Computed values

| formula | space group | case | method | remark | result | experiment |
|---|---|---|---|---|---|---|
| NbAs2 | C2/m | (100) surface, 12.3 Å film | DFT-PBE | - | ⟨d_NN⟩ 2.639 Å; film thickness (nucleus to nucleus) 10.68 Å; smallest interatomic separation 2.573 Å | - |
| (010) TiTaSi4 surface | #11 | 7.1 Å slab | DFT (LDA) | - | density of states within about 0.2 eV of the Fermi energy 0.412 states/eV per atom | - |
| (010) Sb4SeTe5 surface | #8 | 6.3 Å slab | PBE+D3(BJ) | doubtful: it includes the strain energy of another functional's geometry | E_surf 0.67 J/m^2 | - |
| Nb2SSe3 | #187 | neutral Se monovacancy (VSe) (site 2 of 3), 36-atom host supercell | DFT-r2SCAN | doubtful | density of states within about 0.4 eV of the Fermi energy 0.659 states/eV per atom | - |
| HZO | #12 | - | rev-vdW-DF2 | - | electron effective mass 1.08 mₑ | - |
| ZnSiAsSb | - | (11-20)-oriented film, around 8 Å in thickness, indices relative to the ordered structure's axes | DFT-PBEsol | - | unit-cell parameter a 7.086 Å; b 7.101 Å; ⟨d_NN⟩ 2.398 Å; vertical distance between the top and bottom atoms 6.892 Å | - |
| SrSnP | - | (001)-oriented film, around 9 Å in thickness, indices relative to the ordered structure's axes | HSEsol | - | calculated energy band gap 0.00 eV | - |
| SnGeSi2O8 | Pm | - | DFT-PBE | - | E_f -1.88 eV/atom | - |
| (010) B27 titanium monosilicide surface | - | 5.4 Å slab | PET-MAD-S 1.6 (machine-learned potential) | - | E_surf 2.05 J/m^2 | - |
| (11-20) ScAlN2 surface | #160 | 6.6 Å slab | DFT-r2SCAN | - | electron affinity 2.05 eV | - |
| NbMoS4 | #8 | atomically thin sheet, 1L | rVV10 | - | cleavage energy E_cl 0.50 J/m^2 | - |
| (100) tetragonal yttrium dicarbide surface | - | 7.2 Å slab | DFT-PBEsol | - | E_vac − E_F 3.38 eV | - |
| (110) zinc blende gallium nitride surface | #216 | 6.4 Å slab | PET-OMat-S (machine-learned potential) | - | E_surf 1.72 J/m^2 | - |
| Si2GeC | #115 | - | DFT-PBEsol | doubtful: the cell and its end members may not have kept one structure | ΔH_mix relative to SiC (F-43m) and SiGe (F-43m) 407.2 meV per atom | - |
| MgZnSe2 | P3m1 | (11-20) surface, 4.1 Å film | DFT-PBEsol | - | ⟨d_NN⟩ 2.406 Å; film thickness (nucleus to nucleus) 2.572 Å; smallest interatomic separation 2.374 Å | - |
| MgY2Te4 | P-6m2 | neutral Y-on-Mg antisite, 28-atom cell | PBE0 | doubtful | net spin magnetic moment per cell 1 μ_B | - |
| Mg4Cu3AuSn4 | P-43m | - | PET-MAD-S 1.6 (machine-learned potential) | - | E_f -0.26 eV/atom | - |
| (001) orthorhombic sodium tantalate surface | #62 | 5.5 Å slab | DFT-PBE | - | ionisation energy 6.05 eV | - |
| zinc blende ZnSe | - | neutral Li at an interstitial site (Li_{i}), 32-atom cell, Zn-rich growth conditions | DFT-PBEsol | - | defect formation energy 0.63 eV | - |
| SnSiO4 | P21/c | (010) surface, 9.1 Å film | PET-MAD-S 1.6 (machine-learned potential) | - | E_surf 1.18 J/m^2 | - |
| MgTe | P63mc | (10-10) surface, 12.0 Å film | PBE0@PBE | - | calculated minimum direct energy gap 3.383 eV | bulk MgTe (zincblende, F-43m): band gap = 3.4 eV (direct, low temperature) |
| ScGaN2 | R-3m | - | DFT-r2SCAN | - | calculated minimum direct energy gap 3.307 eV | - |
| (010) hafnium silicate surface | #65 | 12.9 Å slab | HSE06@PBE | - | ionisation energy 8.52 eV | - |
| AlF3 | Pm-3m | - | DFT (LDA) | - | V/N 11.3 Å^3/atom | AlF3 (R-3c): volume = 10.92 Å³/atom (diffraction) |